At the DFT (r2SCAN) level, a neutral missing Ge atom (site 3 of 4) in trigonal GeSi3 in P3m1, #156 (48-atom cell) shows a mean outward shift of the defect site's first shell of neighbours of -0.577 Å and a largest shift of a host atom of 1.913 Å.

According to DFT (PBEsol), a sheet of W2TaMoSe8 has an energy of mixing from WMoSe4 and WTaSe4 as such sheets of 6.904 meV/atom.

According to DFT (PBEsol), a W substitutional on Ti (site 2 of 2) in monoclinic Ti2AgAl5 in P2, #3 (25% W) has a density of states within about 0.4 eV of the Fermi level of 0.641 states/eV per atom.

According to PBE+D3, a neutral Li interstitial defect in trigonal Al3NP2 in P3m1, #156 (24-atom cell, from the pure elements) (remark: doubtful: it includes the strain energy of another functional's geometry) has a formation energy of -0.35 eV.

Measurements on NiSi2 (Fm-3m) find a = 5.406 Å (cubic Fm-3m, diffraction) and a density of 4.83 g/cm³ (cubic, 298 K). At the DFT (PBEsol) level, fluorite-type nickel disilicide shows a lattice constant a of 5.391 Å, a density of 4.870 g/cm³, a mean distance to the nearest neighbour of 2.334 Å and a shortest distance between two atoms of 2.334 Å.

At the DFT (LDA) level, a neutral O interstitial in monoclinic lead tungsten oxide in C2/c, #15 (24-atom cell, from the pure elements) (remark: doubtful) shows a formation energy of 1.55 eV.

According to DFT (PBE), Sc2TiRu3 in P-3m1 (remark: doubtful: it includes the strain energy of another functional's geometry) has a formation energy of -0.58 eV/atom.

According to DFT (PBE), the (001) surface of LaNbO4 in I41/a (11.5 Å film) (remark: doubtful: it includes the strain energy of another functional's geometry) has a surface energy of 0.59 J/m2.

At the rev-vdW-DF2 level, the (11-20) surface of TaWN2 in P-6m2 (5.8 Å film) shows a density of states within about 0.2 eV of the Fermi level of 0.536 states/eV per atom.

At the DFT (PBE) level, an O substitutional on N in Zr2AlN MAX phase (12.5% O) shows a density of states within about 0.4 eV of the Fermi level of 0.396 states/eV per atom.

According to MACE-MPA-0 (machine-learned potential), La2AlGaO6 in R-3 has a shear modulus (Hill average) of 91.66 GPa, a Young's modulus (Hill average) of 235.1 GPa, a highest zone-centre vibration of the computed cell of 687.6 cm⁻¹ and an energy of mixing from LaGaO3 and LaAlO3 in the R-3c structure of 3.048 meV/atom.

According to DFT (LDA), manganese aluminium boride MAB phase has a magnetic moment of 0.15 μB/atom.

According to DFT (PBE), a neutral Ge-on-Si antisite in rhombohedral Li2CdSiGe2 in R3m, #160 (24-atom cell) has a mean outward shift of the defect site's first shell of neighbours of 0.087 Å and a largest shift of a host atom of 0.137 Å.

At the rSCAN level, orthorhombic Li4GeS3O in Cmc21, #36 shows a hole mass (harmonic mean over directions) of 0.865 m_e.

According to SevenNet-0 (machine-learned potential), orthorhombic RhPtO4 in Cmmm, #65 has a volume of 11.1 Å³/atom.

According to LAK, hexagonal BiTaN2S in P-6m2, #187 has a density of states within about 0.4 eV of the Fermi level of 0.105 states/eV per atom.